DFT results

GW (G₀W₀@PBE) run on Sc3InN4 [Pmmm] finished: theoretical smallest direct gap = 1.549 eV
DFT (PBE) run on Sn3Si3C4Ge2 [P3m1], at 5 GPa finished: change in volume = -4.791 %
DFT-LDA run on GeSi2O6 [C2], +1.2% uniaxial strain along [001] finished: mean electron mass = 0.52 electron masses
DFT (r2SCAN) run on CdSnS3, two-dimensional crystal, +1.5% biaxial strain in its plane (remark: doubtful) finished: work function = 6.8 eV
PBE+D3(BJ) run on Pb4C3Ge [Amm2] finished: energy of formation = 1.3 eV per atom
DFT (PBE) run on TaO2H [P4/mmm], on the lattice of TaO2F finished: mean distance to the nearest neighbour = 1.971 Å, mean distance from the H site to its 2 nearest neighbours = 2.054 Å
vdW-DF-C09 run on HfSnCl6 [P312], at 3 GPa finished: theoretical smallest direct gap = 2.868 eV
DFT (PBE) run on SrTiO3 (strontium titanate) [P4mm] (remark: doubtful) finished: birefringence (extraordinary less ordinary index) = -0.101 [observed: SrTiO3 (phase not stated): size of the birefringence = 0.001 (single crystal, 99% 18O-substituted, ferroelectric, approximate low-temperature maximum, zero field, rotating analyzer)]
DFT (PBE) run on CdBr2 (cadmium bromide), two-dimensional crystal finished: electron affinity = 4.1 eV
DFT-LDA run on Li8SnO6 [P63cm] finished: elastic Debye temperature = 596.4 K
DFT (PBE) run on cubic perovskite barium zirconate finished: volume = 15 Å³ per atom [observed: volume = 14.73 Å³/atom (diffraction)]
non-SCC DFTB (tight binding) run on α-quartz SiO2 [P3221], +3% uniaxial strain along [1-100] (remark: without LO-TO splitting) finished: top optical phonon = 1191 cm⁻¹ [observed: unstrained SiO2 (P3221): highest zone-centre phonon = 1157 cm⁻¹ (1.5 K, infrared reflectivity fit)]
DFT-LDA run on CoNiGeSi [Pmc21] finished: density of states within about 0.2 eV of the Fermi level = 0.340 states/eV per atom
MEAM (force field) run on CoCu [R-3m], +0.75% uniaxial strain along [11-20] finished: volume = 12 Å³ per atom
DFT-LDA run on marcasite-type OsAs2 finished: elastic Debye temperature = 439.2 K
r2SCAN+rVV10 run on AuH4CoO4 [P-1] finished: net moment = 0.2 μB per atom
DFT (PBE) run on BaSrHf2O6 [Cmmm] finished: energy of formation = -3.3 eV per atom
DFT (PBEsol) run on In5N2P3 [Imm2], -1.5% uniaxial strain along [100] finished: energy relative to the unstrained cell = 1.592 meV/atom, uniaxial stress, positive in tension = -1.578 GPa
DFT (PBE) run on GeSi7 [P-43m], -2.25% biaxial strain in the (001) plane, other dimensions held finished: theoretical smallest direct gap = 0.231 eV
DFT-LDA run on GaAlAsSb [R3m], +1.6% biaxial strain in the (0001) plane finished: energy relative to the unstrained cell = 4.950 meV/atom, mean in-plane stress, positive in tension = 1.996 GPa
DFT (PBE) run on BiVSe4 [Cmcm] finished: energy of formation = -0.3 eV per atom
DFT (PBE) run on V2TaTiC4 [P2/c], +0.75% biaxial strain in the (100) plane finished: lattice constant a = 5.223 Å, lattice constant b = 6.119 Å, lattice constant c = 5.292 Å, density = 7.898 g/cm³, mean distance to the nearest neighbour = 2.117 Å, shortest distance from V to its first shell of neighbours = 2.090 Å
PET-OMat-S (machine-learned potential) run on TlGaSeTe [Fmmm], +2% uniaxial strain along [100] finished: volume = 31 Å³ per atom
DFT (r2SCAN) run on Sb2S3 [C2/m] finished: theoretical band gap = 1.0 eV [observed: Sb2S3 (Pnma): band gap = 1.7 eV (0 K)]